Ba₂CeZnS₅ (space group Cmc2₁, orthorhombic) | r²SCAN | r2SCAN gap without SOC: 0.96 eV
BiAu₃O₆ (space group C2/m, monoclinic) | r²SCAN | r2SCAN gap without SOC: 0.40 eV
Ca3SbN (space group Pm-3m) | r²SCAN | r2SCAN gap without SOC: 0.74 eV
As₂P (space group Cm, monoclinic) | r²SCAN | r2SCAN gap without SOC: 0.39 eV
NaSc₃(H₂PO₃)₆(HPO₃)₂ (space group P1̄, triclinic) | r²SCAN | r2SCAN gap without SOC: 5.74 eV
C11H6ClO3P (space group P-1) | r²SCAN | r2SCAN gap without SOC: 2.70 eV
NaAcOSe (space group P4/nmm, tetragonal) | r²SCAN | r2SCAN gap without SOC: 3.15 eV
tin(II) metaphosphate (space group P2₁/c, monoclinic) | r²SCAN | r2SCAN gap without SOC: 4.80 eV
C₅H₆AgClN₄O₆ (space group P1̄, triclinic) | r²SCAN | r2SCAN gap without SOC: 2.80 eV
MgHg₂F₆ (space group P4₂/mnm, tetragonal) | r²SCAN | r2SCAN gap without SOC: 2.24 eV
BaZrGe₂O₇ (space group C2, monoclinic) | r²SCAN | r2SCAN gap without SOC: 4.50 eV
Sr₄Ga₂O₇ (space group P2₁/c, monoclinic) | r²SCAN | r2SCAN gap without SOC: 3.82 eV
Y(SeO₄)Cl (space group C2/m, monoclinic) | r²SCAN | r2SCAN gap without SOC: 3.57 eV
RbSb₃Se₅ (space group Pnma, orthorhombic) | r²SCAN | r2SCAN gap without SOC: 0.93 eV
Ba₂GaSbS₅ (space group Pnma, orthorhombic) | r²SCAN | r2SCAN gap without SOC: 2.57 eV
KAgMgCl₄ (space group P2₁/m, monoclinic) | r²SCAN | r2SCAN gap without SOC: 3.85 eV
SrCd₂Br₆·8H₂O (space group P2₁2₁2, orthorhombic) | r²SCAN | r2SCAN gap without SOC: 3.73 eV
NaYRuH6 (space group F-43m) | r²SCAN | r2SCAN gap without SOC: 2.93 eV
C₁₈H₁₅Cl₃O₂ (space group P1̄, triclinic) | r²SCAN | r2SCAN gap without SOC: 2.58 eV
C₁₅H₁₂O₅ (space group P1̄, triclinic) | r²SCAN | r2SCAN gap without SOC: 2.54 eV
YAgSeS (space group Cmm2, orthorhombic) | r²SCAN | r2SCAN gap without SOC: 1.33 eV
B2 thallium chloride | r²SCAN | r2SCAN gap without SOC: 2.42 eV [expt.: band gap = 3.22 eV (indirect)]
FrClF₃ (space group I4/mmm, tetragonal) | r²SCAN | r2SCAN gap without SOC: 3.44 eV
scandium fluoride (space group Pm3̄m, cubic) | r²SCAN | r2SCAN gap without SOC: 6.98 eV
silver orthovanadate (space group Pmn2₁, orthorhombic) | r²SCAN | r2SCAN gap without SOC: 1.08 eV
K₄RhSbCl₁₂ (space group P4/mmm, tetragonal) | r²SCAN | r2SCAN gap without SOC: 0.23 eV
α-zirconium oxide phosphate | r²SCAN | r2SCAN gap without SOC: 4.88 eV
CsAgSiO₃ (space group C2/m, monoclinic) | r²SCAN | r2SCAN gap without SOC: 2.69 eV
K₆Po₂Se (space group Immm, orthorhombic) | r²SCAN | r2SCAN gap without SOC: 2.09 eV
BaAl₂TiO₆ (space group C2/c, monoclinic) | r²SCAN | r2SCAN gap without SOC: 4.62 eV
C10H10N8O6S (space group C2/c) | r²SCAN | r2SCAN gap without SOC: 3.42 eV
RbGeCl3 (space group P21/m) | r²SCAN | r2SCAN gap without SOC: 4.03 eV [expt.: optical gap = 3.9 eV (powder, UV-visible absorption edge)]